Simulation summary

| formula | space group | case | theory | remark | result | experiment |
|---|---|---|---|---|---|---|
| In3Al4As7 | Cm | neutral As vacancy (site 5 of 7), 42-atom cell, from the pure elements | DFT (PBEsol) | doubtful | formation energy 2.32 eV | - |
| Nb6Mn3O11 | P-3m1 | - | r²SCAN-L | not the ground state | calculated gap between filled and empty levels 0.163 eV | - |
| In2 Sc2 Se3 Te1 | R3m | - | MACE-MPA-0 (machine-learned potential) | - | shear modulus (Hill average) 17.00 GPa; Young's modulus (Hill average) 42.98 GPa; elastic constant C11 62.69 GPa; elastic constant C12 16.99 GPa; elastic constant C13 15.70 GPa; elastic constant C33 52.40 GPa | - |
| In1 Sc1 Zn1(101̄0) slab | P6̄2m | 13.1 Å thin film | r²SCAN+SOC | - | work function 3.99 eV | - |
| tetragonal SrCuO₂ | - | arsenic atom occupying an oxygen lattice site, on 1 of 16 sublattice sites | DFT (r2SCAN) | doubtful: the cells may differ in a second way, such as a distortion that only some of them made, so their differences needn't come from the stated change | mean distance from the doped site to its 2 nearest neighbours 2.032 Å | - |
| Zr4AgZn | P4/mmm | neutral Zr vacancy (13-fold site), 24-atom cell | DFT (r2SCAN) | - | mean outward shift of the defect site's first shell of neighbours -0.106 Å; largest shift of a host atom 0.375 Å | - |
| V | Im-3m | - | DFT (PBEsol) | - | density of states within about 0.4 eV of the Fermi level 1.597 states/eV per atom | - |
| tetragonal ZnV₂O₄ | - | - | OFR2 | - | density of states within about 0.4 eV of the Fermi level 0.483 states/eV per atom; largest spin moment on one atom 1.631 μB | ordered moment = 0.65 μB (for V, 1.8 K, neutron powder diffraction) |
| Ba2 Bi3 Ca4 F2 | I4/mmm | neutral interstitial hydrogen, pure-element reservoirs, 33-atom supercell | r²SCAN+SOC | doubtful: it includes the strain energy of another functional's geometry | formation energy -1.12 eV | - |
| Sc2HfPt9 | P4/mmm | neutral Pt vacancy (site 4 of 4), 24-atom cell | DFT (PBEsol) | - | density of states within about 0.4 eV of the Fermi level 0.496 states/eV per atom | - |
| Co2Pd2Ni3 | Imm2 | (100) surface, 5.1 Å film | DFT (PBEsol) | - | surface energy 2.40 J/m2 | - |
| orthorhombic tin monosulfide | Pnma | sodium atom occupying a tin lattice site, on 1 of 16 sublattice sites | DFT (r2SCAN) | - | lattice constant a 11.43 Å; lattice constant b 3.922 Å; lattice constant c 4.477 Å; mean distance from the doped site to its 3 nearest neighbours 2.803 Å; change in volume per atom -2.263 % | - |